First-principles data

HSE06 predicts that tetragonal PtAl4Ga intermetallic in #123 has a volume of 18 Å³ per atom. r2SCAN gives Ti3C2Ge MAX phase (+1.6% (0001) biaxial strain) a resistivity at 300 K of 18 μΩ cm. Measurements on unstrained Ti3C2Ge (P63/mmc) find a resistivity of 26 μΩ cm (295 K).